| crystal | symmetry | system | theory | remark | result | experiment |
|---|---|---|---|---|---|---|
| hexagonal scandium indium sulfide (ScInS2) | P63/mmc | -4.5% biaxial (0001) strain at constant perpendicular cell length | PBEsol+D3(BJ)-ATM | without LO-TO splitting | top zone-centre optical mode 406 cm⁻¹ | - |
| tetragonal CaCu2SiS4 | I-42m | - | DFT-PBEsol | - | softest optical mode frequency at q = 0 (negative if unstable) 57.27 cm⁻¹; one-third of the trace of the high-frequency dielectric tensor 7.069; polarization-averaged long-wavelength refractive index 2.659; optical anisotropy Δn (ne − no) -0.103 | - |
| rhombohedral mercury beryllium zinc sulfide (HgBeZn2S4) | R3m | - | DFT (r2SCAN) | without LO-TO splitting | top zone-centre optical mode 597 cm⁻¹ | - |
| tetragonal Sc2CoIn intermetallic | P4/mmm | - | hybrid DFT (HSE06) | without LO-TO splitting | top zone-centre optical mode 261 cm⁻¹ | - |
| Mn2CoZn | P4mm | at 10 GPa | PET-OMat-S (machine-learned potential) | - | softest optical mode frequency at q = 0 (negative if unstable) 197.2 cm⁻¹ | - |
| tetragonal tantalum nitride (Ta4N3) | I4/mmm | - | DFT (LDA) | - | volume per atom 11.4 A^3/atom | - |
| orthorhombic Ge3Sn3C2 | Pmm2 | - | HISS | - | volume per atom 19.6 A^3/atom | - |
| KSrSb | P4/nmm | - | r2SCAN0 | - | calculated lowest direct bandgap 2.768 eV; median optical transition energy E_med 4.721 eV | - |
| monoclinic Cd2Sn2P3Sb | C2 | - | PET-OMat-S (machine-learned potential) | - | heat of formation -0.07 eV atom⁻¹ | - |
| GeSi7 | Pmm2 | - | DFT (LDA) | - | volume per atom 19.9 A^3/atom | - |
| TiMoSiGe | Pmm2 | - | hybrid DFT (HSE06) | - | heat of formation -0.30 eV atom⁻¹ | - |
| La4Se5S | Pm | - | hybrid DFT (HSE06) | - | avg. NN distance at the La site (6 neighbors) 3.034 Å | - |
| trigonal Ni2CuMg3 intermetallic | P-3m1 | - | EAM (force field) | without LO-TO splitting | top zone-centre optical mode 301 cm⁻¹ | - |
| Mg2AgZn2Hg | C2/m | +0.75% biaxial strain in the (001) plane | DFT-PBEsol | - | unit-cell edge length a 9.272 Å; unit-cell parameter b 5.207 Å; c-axis length 5.503 Å; density 7.456 g/cm³; average nearest-neighbor distance 2.789 Å; shortest Mg–neighbor distance in the first coordination shell 3.083 Å | - |
| hexagonal niobium nickel arsenide (NbNiAs) | P-62m | - | DFT (r2SCAN) | - | DOS within ~0.2 eV of EF 0.575 states/eV per atom | - |
| trigonal SnPtS2Se2 | P-3m1 | (0001)-plane biaxial strain: +2% | DFT (LDA) | - | calculated band gap 0.00 eV | - |
| TiMoSi | P4/nmm | - | DFT-PBEsol | doubtful: the cell is unstable against strain in DFT | elastic tensor component C11 193.0 GPa; elastic tensor component C12 254.1 GPa; elastic tensor component C13 96.88 GPa; elastic tensor component C33 385.8 GPa; elastic tensor component C44 66.68 GPa | - |
| monoclinic CdZrGeO5 | C2/c | - | HISS | - | volume per atom 14.2 A^3/atom | - |
| orthorhombic GaAlNP | Pmc21 | under an applied pressure of 3 GPa | hybrid DFT (HSE06) | - | calculated band gap 1.13 eV | - |
| LaAsTe | P4/nmm | - | hybrid DFT (HSE06) | - | calculated band gap 0.00 eV | - |
| cubic Si4C3Ge | P-43m | under an applied pressure of 8 GPa | DFT-PBEsol | - | DOS within ~0.2 eV of EF 0.150 states/eV per atom | - |
| monoclinic Ag3PdNi intermetallic | P2/m | under an applied pressure of 4 GPa | DFT-PBEsol | - | largest Ag–ligand distance in the first coordination shell 2.828 Å; ΔV/V0 -2.449 % | - |
| rhombohedral scandium aluminum oxide (ScAlO3) | R-3 | - | DFT (LDA) | - | conduction-band effective mass 2.49 m0 | - |
| CuAl2-type FeSn2 | - | - | hybrid DFT (HSE06) | not the ground state | volume per atom 20.2 A^3/atom | volume = 18.97 Å³/atom (diffraction) |